First-principles data

Pb3SiGe4 [P3m1], -0.75% axial strain in the [1-100] direction / MACE-MPA-0 (machine-learned potential) / energy relative to the unstrained cell: 0.255 meV/atom / uniaxial stress, positive in tension: -0.370 GPa
CaCu5-type LaCo5 [P6/mmm] / DFT-PBE / density of states within about 0.2 eV of the Fermi level: 1.520 states/eV per atom / spin polarisation near the Fermi level: -80.11 % / largest spin moment on one atom: 1.441 μB [observed: ordered moment 1.6 μB (for Co, 293 K, time-of-flight neutron powder diffraction)]
PbSnSb2 [R3m] / DFT (LDA) (remark: doubtful: it includes the strain energy of another functional's geometry) / energy of formation: 0.19 eV per atom
Cs3YBr6 [Fm-3m], at p = 6 GPa / DFT-PBEsol / mean electron mass: 0.69 electron masses
HfZrSe4, 2D sheet, uniaxial ε = +3% along the shortest lattice translation / DFT-HSE06 / calculated band gap: 1.03 eV
LaScO3 (lanthanum scandium oxide) [P3m1] / rSCAN / calculated band gap: 3.87 eV [observed: LaScO3 (Pnma): band gap 6.0 eV (onset of optical conductivity)]
TiNbCSi [R3m] / PET-OMat-S (machine-learned potential) / shear modulus (Hill average): 47.58 GPa / Young's modulus (Hill average): 130.2 GPa / elastic constant C11: 245.9 GPa / elastic constant C12: 107.6 GPa / elastic constant C13: 125.9 GPa / elastic constant C33: 277.3 GPa
Ca2Ge (dicalcium germanide) [Pnma], (001) in-plane biaxial strain of -1% / DFT-PBEsol / volume: 26.6 Å³ per atom [observed: unstrained Ca2Ge (P63mc): volume 31.39 Å³/atom (diffraction)]
SrPbTi2O6 [Pmm2], +2.4% axial strain in the [010] direction / SevenNet-l3i5 (machine-learned potential) / energy relative to the unstrained cell: 2.842 meV/atom / uniaxial stress, positive in tension: 2.758 GPa
In2GaAlO6 [P-6m2], +1% biaxial strain in the (11-20) plane / DFT-PBEsol / lattice constant a: 3.310 Å / lattice constant c: 12.11 Å / density: 6.167 g/cm³ / mean distance to the nearest neighbour: 1.972 Å / shortest distance from In to its first shell of neighbours: 2.185 Å / longest distance from In to its first shell of neighbours: 2.200 Å
SnGe3S2Se2 [Pm], biaxially strained by +1.6% in the (001) plane, cell otherwise fixed / HSE06@PBE / calculated band gap: 1.39 eV
Li2TaNbO6 [R3], +0.8% axial strain in the [1-100] direction / DFT-PBEsol / energy relative to the unstrained cell: 0.257 meV/atom / uniaxial stress, positive in tension: 1.502 GPa
MoReS2Se2 [P-6m2], (0001) in-plane biaxial strain of +1% / r²SCAN+D3(BJ) / strain normal to the (0001) plane: -0.857 %
CdZn5S5Se [P3m1], (11-20) in-plane biaxial strain of +2% / PBE+D3 / volume: 21.2 Å³ per atom
Co6HfZr2Si6 [C2/m], (001) in-plane biaxial strain of +1.6% / DFT-PBEsol / density of states within about 0.4 eV of the Fermi level: 0.607 states/eV per atom / energy relative to the unstrained cell: 8.014 meV/atom / mean in-plane stress, positive in tension: 5.880 GPa
In2Ga3AlN6 [Cm], -0.75% biaxial strain in the (100) plane / BLYP / mean electron mass: 0.13 electron masses
IrCoGe2 [P2_1] / PET-OMat-S (machine-learned potential) / energy of formation: -0.18 eV per atom
AlB3N2P2 [P3m1] / MS2 / density of states within about 0.2 eV of the Fermi level: 0.226 states/eV per atom
Mo3ReS4Se4 [P-6m2], (0001) in-plane biaxial strain of +2% / DFT-PBEsol (remark: doubtful) / largest spin moment on one atom: 0.003 μB
TiO2 (titanium(IV) oxide) [P4_2/nmc] / PET-MAD-S 1.6 (machine-learned potential) / volume: 9.9 Å³ per atom [observed: TiO2 (P42/mnm): volume 10.41 Å³/atom (diffraction)]
NaLiAs2F12 [R-3m] / DFT-PBE / volume: 15.5 Å³ per atom
TaSbO5 [I4mm] / HSE06@PBE / calculated band gap: 3.86 eV
ZrO2 [P42/nmc], -3.6% biaxial strain in the (110) plane / rigid-ion Morse (force field) (remark: doubtful) / energy relative to the unstrained cell: 72.23 meV/atom / mean in-plane stress, positive in tension: -31.00 GPa
Ge2AlTaO6 [P4/mmm] / MACE-MPA-0 (machine-learned potential) / lowest optical phonon at the zone centre (negative if imaginary): -254.4 cm⁻¹
Sc2PtPd [Fm-3m] / DFT (LDA) / density of states within about 0.2 eV of the Fermi level: 0.678 states/eV per atom / mean Fermi velocity: 5.643 10⁵ m/s
NbWS4, 2D sheet / DFT-PBEsol / mean distance to the nearest neighbour: 2.410 Å / height between the outermost atoms: 3.125 Å / lattice constant a: 3.235 Å / lattice constant b: 5.618 Å / mean distance from the S site to its 3 nearest neighbours: 2.427 Å
hexagonal nickel sulphide / DFT-r2SCAN / lowest optical phonon at the zone centre (negative if imaginary): 99.67 cm⁻¹
InP3O9 (indium metaphosphate) [Cc] / HSE06@PBE / calculated smallest direct gap: 6.663 eV
TaNb4VN6 [P4/mmm], at 5 GPa / WC / net moment: 0.08 μB per atom
K2O6IBr [Cm] / LAK (remark: doubtful: it includes the strain energy of another functional's geometry) / energy of formation: -0.98 eV per atom
YSc3GaN5 [Cm] / PET-OMat-S (machine-learned potential) / volume: 12.0 Å³ per atom
YZn3C2 [P6/mmm] / r²SCAN+rVV10 / volume: 12.7 Å³ per atom